freboldite (CoSe): theory against experiment

Volume: calculated: r2SCAN meta-GGA 15.65 Å³/atom; r2SCAN+rVV10 15.42 Å³/atom | lab: 15.12 Å³/atom (diffraction)